Computed values

| compound | space group | case | expt. | method | result |
|---|---|---|---|---|---|
| 2H-germanium | - | +2.4% uniaxial deformation along [11-20] | unstrained Ge (Fd-3m): volume = 22.63 Å³/atom (298 K, diffraction) | GFN1-xTB (tight binding) | volume 24.6 Å³/atom |
| Ta3Nb2VN6 | Pm, monoclinic | - | - | rVV10 | density of states within about 0.4 eV of the Fermi level 0.116 states/eV per atom |